First-principles data

With DFT-r2SCAN, we obtain for HfPd2In in P4/mmm an a-axis length of 3.366 Å, a c of 6.390 Å, a ρ of 11.61 g/cm3, a mean nearest-neighbour distance of 2.831 Å, a distance from indium to the closest atom in its first coordination shell of 2.945 Å and a d_max from In to its first coordination shell of 3.366 Å.
With DFT-r2SCAN, we obtain for Ti3MoC3N in R3m, no. 160 (biaxially strained by -1.5% in the (10-10) plane) an a-axis length of 3.052 Å, a c of 29.46 Å, a ρ of 6.144 g/cm3, a mean nearest-neighbour distance of 2.122 Å, a distance from carbon to the closest atom in its first coordination shell of 2.102 Å and a d_max from C to its first coordination shell of 2.166 Å.
Calculations on BaSrLa2N2O2 in R3m (R3m order with 40% unlike pairs) with DFT-HSE06 yield an a-axis length of 3.749 Å, a c of 37.19 Å, a ρ of 6.192 g/cm3 and a mean nearest-neighbour distance of 2.571 Å.
With DFT-PBEsol, we obtain for Mn2FePtNi8 in Cm an a-axis length of 8.711 Å, a b-axis length of 5.031 Å, a c of 6.147 Å, a ρ of 10.24 g/cm3, a mean nearest-neighbour distance of 2.472 Å and a lattice angle β of the conventional cell of 90.01 degrees.
With HSE06+D3, we obtain for BiSe2 (bismuth diselenide) in C2/m, no. 12 (-3.6% [010] uniaxial strain) an a-axis length of 16.87 Å, a b-axis length of 4.008 Å, a c of 12.27 Å, a ρ of 7.445 g/cm3, a mean nearest-neighbour distance of 2.591 Å and a distance from bismuth to the closest atom in its first coordination shell of 2.709 Å.
Calculations on Ba2Mg2Sb3 in C2/m, no. 12 with DFT-HSE06 yield an a-axis length of 18.22 Å, a b-axis length of 4.829 Å, a c of 13.50 Å, a ρ of 4.765 g/cm3, a mean nearest-neighbour distance of 3.052 Å and a lattice angle β of the conventional cell of 126.1 degrees.
Calculations on IrGe4 in P3_121, no. 152 (biaxially strained by -4.5% in the (0001) plane) with DFT-r2SCAN yield an a-axis length of 5.955 Å, a c of 8.032 Å, a ρ of 9.751 g/cm3, a mean nearest-neighbour distance of 2.502 Å, a distance from iridium to the closest atom in its first coordination shell of 2.480 Å and a d_max from Ir to its first coordination shell of 2.555 Å. In experiments on unstrained IrGe4 (P3121), a = 6.197, c = 7.765 Å (290 K, X-ray diffraction).
Calculations on Np (neptunium) in P4/nmm, no. 129 (biaxially strained by +2.4% in the (001) plane) with DFT-r2SCAN yield an a-axis length of 4.680 Å, a c of 3.396 Å, a ρ of 21.17 g/cm3, a mean nearest-neighbour distance of 2.558 Å, a distance from neptunium to the closest atom in its first coordination shell of 2.558 Å and a d_max from Np to its first coordination shell of 2.558 Å. In experiments on unstrained Np (β (Ad), P4/nmm), a = 4.9, c = 3.39 Å (form stable at 278-540 C). In experiments on unstrained Np (β, tetragonal, P4/nmm), the density is 19.36 g/cm³ (phase stable 553-850 K).
With DFT-PBEsol, we obtain for Li2CN2 in I4/mmm an a-axis length of 3.661 Å, a c of 8.696 Å, a ρ of 1.536 g/cm3 and a mean nearest-neighbour distance of 1.564 Å. Experiment gives it a = 3.69, c = 8.67 Å (tetragonal) and a density of 1.51 g/cm³ (tetragonal).
With DFT-r2SCAN, we obtain for Ti4VGe3 in I4/mcm, no. 140 an a-axis length of 9.915 Å, a c of 5.008 Å, a ρ of 6.211 g/cm3, a mean nearest-neighbour distance of 2.582 Å, a distance from germanium to the closest atom in its first coordination shell of 2.504 Å and a d_max from Ge to its first coordination shell of 2.876 Å.
With DFT-r2SCAN, we obtain for TaRhPtZn in I-4m2, no. 119 an a-axis length of 3.988 Å, a c of 7.487 Å, a ρ of 15.18 g/cm3 and a mean nearest-neighbour distance of 2.735 Å.
Calculations on Cs3RbSn4Bi4 in Cm with DFT-r2SCAN yield an a-axis length of 29.42 Å, a b-axis length of 4.616 Å, a c of 7.965 Å, a ρ of 5.725 g/cm3, a mean nearest-neighbour distance of 3.291 Å and a lattice angle β of the conventional cell of 105.7 degrees.